| formula | symmetry | theory | enthalpy of formation [eV atom⁻¹] | experiment |
|---|---|---|---|---|
| L10 NiZn | P4/mmm | BEEF-vdW | -0.25 | - |
| tetragonal SrCu2Ga2 | I4/mmm | r2SCAN | -0.31 | - |
| trigonal ZrIBr | P-3m1 | r2SCAN+rVV10 | -1.24 | - |
| orthorhombic Rb2NaGaSb2 | Ibam | r2SCAN+rVV10 | -0.57 | - |
| trigonal YTh2O | P-3m1 | r2SCAN | -1.48 | - |
| hexagonal LaAuCd | P-62m | r2SCAN+rVV10 | -0.72 | - |
| orthorhombic NbPS | Immm | r2SCAN | -0.97 | - |
| tetragonal TiPd3 | I4/mmm | r2SCAN | -0.62 | TiPd3 (P63/mmc): formation enthalpy -260 kJ/mol |
| LaCuP2 | P4/nmm | r2SCAN+rVV10 | -1.00 | - |
| ZrTi2O | Cmmm | r2SCAN | -1.56 | - |
| Ir2MnGa | Fm-3m | r2SCAN | -0.50 | - |
| tetragonal BiTh3O2N2 | P-4m2 | r2SCAN | -2.60 | - |
| tetragonal BeV2O6 | I-42d | r2SCAN+rVV10 | -2.56 | - |
| rhombohedral Sr2RhIr3 | R-3m | PBEsol | -0.23 | - |
| Hf2ZrS6 | C2/m | r2SCAN | -1.80 | - |
| hexagonal BaPdP | P63/mmc | r2SCAN | -1.07 | - |
| NaTaMoO6 | R3 | r2SCAN | -2.49 | - |
| tetragonal Ba2Nb3O7 | P4/mmm | r2SCAN | -2.98 | - |
| monoclinic Na2CO3 (sodium carbonate) | C2/c | r2SCAN | -1.88 | Na2CO3 (C2/m): formation enthalpy -1131 kJ/mol (298 K) |
| orthorhombic HfTi2N | Cmmm | r2SCAN | -1.12 | - |
| monoclinic CsTlI3 | Cm | r2SCAN | -0.96 | - |
| orthorhombic SrMgGe | Pnma | r2SCAN+rVV10 | -0.64 | - |
| trigonal Lu2AsBr2 | P-3m1 | rev-vdW-DF2 | -1.62 | - |
| orthorhombic Sc3AuBe3Si2 | Cmcm | r2SCAN | -0.58 | - |